DFT results

With MS2, we obtain for Ti2AlN MAX phase a cell length a of 2.976 angstrom and a lattice constant c of 13.573 angstrom. When it is measured, a = 2.999, c = 13.65 Å.
With rev-vdW-DF2, we obtain for A-type praseodymium(III) oxide (space group P-3m1) a cell length a of 3.887 angstrom and a lattice constant c of 6.061 angstrom. When it is measured, a = 3.86, c = 6.01 Å (D5_2 type).
Calculations on spinel cobalt chromite (space group Fd-3m) with DFT-PBE yield a cell length a of 8.342 angstrom. Experimentally, it has a = 8.332 Å (spinel, X-ray diffraction).
Calculations on tetragonal triuranium silicide with revPBE yield a cell length a of 6.034 angstrom and a lattice constant c of 8.556 angstrom. When it is measured, a = 6.029, c = 8.687 Å (D0c type).
Calculations on zirconium dodecaboride (space group Fm-3m) with revPBE yield a cell length a of 7.434 angstrom. In experiments on it, a = 7.408 Å (cubic).
With DFT-PBEsol, we obtain for bismuth oxyiodate (space group Pca21) a cell length a of 5.598 angstrom, a unit cell dimension b of 11.023 angstrom and a lattice constant c of 5.686 angstrom. Experimentally, it has a = 5.658, b = 11.039, c = 5.748 Å (296 K, diffraction, on the paper's own axes).
Calculations on A15 trichromium silicide with revTPSS yield a cell length a of 4.473 angstrom. In experiments on it, a = 4.56 Å (cubic).
Calculations on pyrite-type MnSe2 (space group Pa-3) with PBE0 yield a cell length a of 6.454 angstrom. Experiment gives it a = 6.43 Å (cubic).
With DFT-PBEsol, we obtain for Cs2Ba3(P2O7)2 (space group P212121) a cell length a of 8.947 angstrom, a unit cell dimension b of 9.625 angstrom and a lattice constant c of 18.675 angstrom. Experimentally, Cs2Ba3(P2O7)2 (P212121) has a = 9.017, b = 9.606, c = 18.689 Å (296 K, diffraction, on the paper's own axes).
With r²SCAN+rVV10, we obtain for mercury chromium selenide (space group Fd-3m) a cell length a of 10.775 angstrom. In experiments on it, a = 10.753 Å (spinel, 298 K).
With optB86b-vdW, we obtain for Fe3C-type Pd3Si a cell length a of 5.778 angstrom, a unit cell dimension b of 7.586 angstrom and a lattice constant c of 5.305 angstrom. In experiments on Pd3Si (Pnma), a = 5.735, b = 7.555, c = 5.26 Å (diffraction, on the paper's own axes).
With r²SCAN-L, we obtain for Cu2CdSiS4 (space group Pmn21) a cell length a of 7.641 angstrom, a unit cell dimension b of 6.449 angstrom and a lattice constant c of 6.251 angstrom. Experimentally, it has a = 7.609, b = 6.481, c = 6.249 Å (single crystal, 296 K, single-crystal XRD, on the paper's own axes).